Simulation summary

1. Fr<sub>2</sub>RbBiH<sub>2</sub>F<sub>4</sub> [I4/mmm, No. 139]: r2SCANh calculated band gap E<sub>g</sub> 3.15 eV
2. WB4 [P63/mmc]: DFT (PBEsol) elastic constant C<sub>33</sub> 992.8 GPa, elastic constant C<sub>44</sub> 185.2 GPa, ν<sub>H</sub> 0.204, v<sub>L</sub> (polycrystal) 8.143 km s⁻¹, transverse sound velocity v<sub>t</sub> of the polycrystalline aggregate 4.965 km s⁻¹, Debye temperature Θ<sub>D</sub> from the average sound velocity 810.1 K
3. YScIn2N4 [P4mm], -1% biaxial strain in the (001) plane: DFT (r2SCAN) strain energy 2.449 meV atom⁻¹, average of the two in-plane principal stresses (tension taken as positive) -3.100 GPa
4. TiMo<sub>2</sub>Se<sub>6</sub> [P3m1, No. 156], -1.5% biaxial strain in the (0001) plane, other dimensions held: r2SCAN+D3(BJ) mean nearest-neighbor separation 2.521 Å, d<sub>min</sub>(Mo–first shell) 2.523 Å, distance from Mo to its farthest first-shell neighbor 2.525 Å
5. In<sub>5</sub>Sb<sub>3</sub>Se<sub>3</sub> [Pmm2, No. 25]: DFT (LDA) enthalpy of formation -0.21 eV per atom
6. Sc<sub>3</sub>Al<sub>2</sub>AgSe<sub>8</sub> [R3m, No. 160]: MACE-MPA-0 (machine-learned potential) enthalpy of formation -1.20 eV per atom
7. CaO2 [Immm], -2.25% biaxial strain in the (100) plane: DFT (PBEsol) lowest ω<sub>opt</sub>(Γ) (< 0 if imaginary) 217.7 cm^-1, Tr(κ<sub>L</sub>)/3 at 300 K 16.29 W m-1 K-1, average lattice thermal conductivity of the isotopically pure crystal at 300 K 16.46 W m-1 K-1
8. CaLa<sub>2</sub>CrO<sub>6</sub> [R-3, No. 148]: DFT (LDA) net magnetization 0.20 μB/atom
9. GaAl<sub>2</sub>P<sub>2</sub>Sb [I-4m2, No. 119]: PBEsol+D3 transverse sound velocity v<sub>t</sub> of the polycrystalline aggregate 3.231 km s⁻¹, Debye temperature Θ<sub>D</sub> from the average sound velocity 377.9 K
10. Zn<sub>2</sub>SnGe<sub>2</sub>O<sub>8</sub> [C2/m, No. 12]: rigid-ion Morse (force field) (remark: doubtful: the cell and its end members may not have kept one structure) ΔH<sub>mix</sub> relative to Zn<sub>2</sub>Ge<sub>3</sub>O<sub>8</sub> (C2/m) and Zn<sub>2</sub>Sn<sub>3</sub>O<sub>8</sub> (C2/m) 34.75 meV atom⁻¹
11. Pb<sub>3</sub>ZnSTe<sub>3</sub> [Amm2, No. 38]: MS1 volume per atom 32.0 Å³ per atom
12. Sr<sub>4</sub>MnCuO<sub>6</sub> [C2/m, No. 12]: DFT (PBEsol) enthalpy of formation -2.30 eV per atom
13. GaAlTe<sub>3</sub> [Cmc2<sub>1</sub>, No. 36]: HSE06+D3(BJ) harmonic mean of the directional hole effective masses 0.458 m_0, Voigt–Reuss–Hill shear modulus 18.61 GPa, Young's modulus (Voigt–Reuss–Hill average) 48.09 GPa, highest zone-center phonon frequency of the computed cell 303.5 cm^-1, ν<sub>H</sub> 0.292
14. LuSc<sub>2</sub>InN<sub>4</sub> [P4/mmm, No. 123]: DFT (r2SCAN) volume per atom 12.3 Å³ per atom
15. Ta<sub>2</sub>WB<sub>6</sub> [R-3m, No. 166]: DFT (r2SCAN) mean density of states in a window of roughly ±0.4 eV centred on E<sub>F</sub> 0.340 states/eV per atom, highest zone-center phonon frequency of the computed cell 862.4 cm^-1
16. NbMoSSe<sub>3</sub> [P3m1, No. 156]: rVV10 elastic constant C<sub>33</sub> 57.76 GPa, elastic constant C<sub>44</sub> 9.37 GPa, ν<sub>H</sub> 0.282
17. Nb<sub>2</sub>Cr<sub>3</sub>Co [R-3m, No. 166]: hybrid DFT (HSE06) (remark: without LO-TO splitting) highest phonon wavenumber at q = 0 (without LO–TO splitting) 365 cm^-1
18. TiNb<sub>2</sub>VN<sub>4</sub> [Pmm2, No. 25]: DFT (PBEsol) Debye temperature Θ<sub>D</sub> from the average sound velocity 800.2 K
19. K<sub>2</sub>NaBi [F-43m, No. 216]: DFT (PBEsol) lowest ω<sub>opt</sub>(Γ) (< 0 if imaginary) 66.28 cm^-1, Tr(κ<sub>L</sub>)/3 at 300 K 0.512 W m-1 K-1, average lattice thermal conductivity of the isotopically pure crystal at 300 K 0.512 W m-1 K-1
20. beryllium selenide (BeSe) [P4<sub>2</sub>/mnm, No. 136], +1% uniaxial strain along [001]: PET-MAD-S 1.6 (machine-learned potential) (remark: without LO-TO splitting) highest phonon wavenumber at q = 0 (without LO–TO splitting) 561 cm^-1; vs expt.: BeSe (F-43m): highest zone-centre phonon 501 cm⁻¹ (film, Raman scattering)
21. Ni<sub>3</sub>Sn [P6<sub>3</sub>/mmc, No. 194]: r2SCAN+rVV10 enthalpy of formation -0.15 eV per atom; vs expt.: formation enthalpy -97.3 kJ/mol (298 K)
22. SrSn<sub>2</sub>Te<sub>3</sub> [P-3m1, No. 164]: MACE-MPA-0 (machine-learned potential) Voigt–Reuss–Hill shear modulus 19.57 GPa, Young's modulus (Voigt–Reuss–Hill average) 49.66 GPa, elastic constant C<sub>11</sub> 61.50 GPa, elastic constant C<sub>12</sub> 19.17 GPa, elastic constant C<sub>13</sub> 27.00 GPa, elastic constant C<sub>33</sub> 52.89 GPa
23. Rh<sub>2</sub>CuGe [Fm-3m, No. 225]: hybrid DFT (HSE06) lowest ω<sub>opt</sub>(Γ) (< 0 if imaginary) 191.5 cm^-1
24. MoCl3 [R-3c]: mBEEF (remark: not the ground state) volume per atom 23.5 Å³ per atom; vs expt.: MoCl3 (C2/c): volume 22.32 Å³/atom (diffraction)